Calculated properties

1T-vanadium(IV) telluride, under biaxial strain of -3% in the (0001) plane by r²SCAN+D3(BJ)+SOC → N(E) within ~0.2 eV of E$_F$ 0.617 states/eV per atom, highest spin moment of any atom 1.593 μB, largest orbital moment magnitude on any atom 0.045 μB
FeIr$_2$Rh (No. 119) by GGA-PBEsol → compression modulus 284 GPa
Sr$_8$RuIr$_3$ (No. 221), +2% axial strain in the [111] direction by DFT-LDA → N(E) within ~0.4 eV of E$_F$ 0.675 states/eV per atom, total energy per atom referenced to zero strain 0.465 meV atom⁻¹, applied uniaxial stress (σ > 0 for tension) 0.291 GPa
Ag2In2SeS3 (C2), +0.5% biaxial strain in the (001) plane by GGA-PBEsol → atomic volume 24.7 Å³/atom
Sb$_4$Se$_3$ (No. 166), -1% axial strain in the [1-100] direction by rVV10 (remark: without LO-TO splitting) → maximum zone-center phonon frequency (no LO-TO splitting) 183 1/cm
BaPd$_3$Ga$_2$ (No. 191) by HSE → second-order elastic constant C$_{33}$ 177.9 GPa, second-order elastic constant C$_{44}$ 39.79 GPa, ν$_{VRH}$ 0.321, longitudinal sound speed in the polycrystalline material 4.128 km/s, v$_t$ (polycrystal) 2.119 km/s, Debye temperature from elastic wave velocities 262.8 K
Ti$_2$CoPtNi$_2$Zn$_2$ (No. 21) by PET-OMat-S (machine-learned potential) → v$_t$ (polycrystal) 2.572 km/s, Debye temperature from elastic wave velocities 364.0 K
VMn2Ga (P4/mmm) by DFT-LDA (remark: doubtful: the result may owe much to the strain of another method's geometry) → N(E) within ~0.4 eV of E$_F$ 0.859 states/eV per atom, spin polarization P close to the Fermi level -43.54 %, highest spin moment of any atom 1.703 μB; vs observed: VMn2Ga (Fm-3m): ordered moment -1.28 μB (for Mn, 295 K, neutron diffraction at room temperature)
2H-carborundum, +1% axial strain in the [11-20] direction by r²SCAN → a 3.078 angstrom, cell length c 5.044 angstrom, mass per unit volume 3.199 g/cm3, ⟨d$_{NN}$⟩ 1.884 angstrom, minimum first-shell coordination distance d$_{min}$ of Si 1.884 angstrom, longest Si–neighbour distance in the first coordination sphere 1.898 angstrom; vs observed: unstrained SiC (2H wurtzite, P63mc): density 3.2 g/cm³ (single crystal, X-ray density, X-ray diffraction); unstrained SiC (α, wurtzite, P63mc): a = 3.081, c = 5.039 Å
double perovskite Ba$_2$ScTaO$_6$ by GGA-PBEsol → static k value 43.2
AgZn3InTe5 (P1) by GGA-PBEsol → enthalpy of formation -0.31 eV/atom
InGa3P4 (Pmm2) by B1WC → calculated band gap 2.24 eV
ordered PbSe$_{0.8}$Te$_{0.2}$ (No. 12) by r²SCAN → calculated band gap 0.75 eV
LuCuO2 (P63/mmc) by PET-OMAD-S (machine-learned potential) → compression modulus 126 GPa
Ca$_2$NiSbO$_6$ (No. 225) by PET-OMAD-S (machine-learned potential) → compression modulus 163 GPa
Ca$_3$SSe$_2$ (No. 71) by r²SCAN (remark: without LO-TO splitting) → maximum zone-center phonon frequency (no LO-TO splitting) 229 1/cm
Au$_2$AgSi (No. 166) by DFT-LDA → enthalpy of formation 0.04 eV/atom
Sr$_2$CN$_2$BrI (No. 8) by r²SCAN → atomic volume 25.8 Å³/atom
ordered Ta$_{0.5}$Nb$_{0.5}$Co$_3$ (No. 225), under biaxial strain of +1% in the (110) plane by HSE → N(E) within ~0.2 eV of E$_F$ 0.368 states/eV per atom, total energy per atom referenced to zero strain 4.070 meV atom⁻¹, mean in-plane stress (negative in compression) 5.521 GPa
Ir5Al4Ge (P4/mmm) by WC (remark: doubtful) → N(E) within ~0.2 eV of E$_F$ 0.336 states/eV per atom
Pd$_2$AuIn$_4$ (No. 12), sheared by +1.5% between the [010] and [001] axes by MACE-MPA-0 (machine-learned potential) → total energy per atom referenced to zero strain 0.367 meV atom⁻¹, shearing stress 0.348 GPa
Na$_2$ZnSiS$_2$Se$_2$ (No. 42), under biaxial strain of +1.2% in the (010) plane by r²SCAN (remark: without LO-TO splitting) → maximum zone-center phonon frequency (no LO-TO splitting) 480 1/cm
Mn$_2$PtGe (No. 123), -1.2% axial strain in the [100] direction by SCAN → N(E) within ~0.2 eV of E$_F$ 0.539 states/eV per atom, mean carrier speed at the Fermi energy 4.803 10⁵ m/s, spin polarization P close to the Fermi level 4.90 %, highest spin moment of any atom 3.899 μB
Cd$_2$Ga$_2$S$_5$ (No. 164), at the lattice parameters of Mg$_2$Ga$_2$S$_5$ by HSE06+D3 → calculated band gap 1.72 eV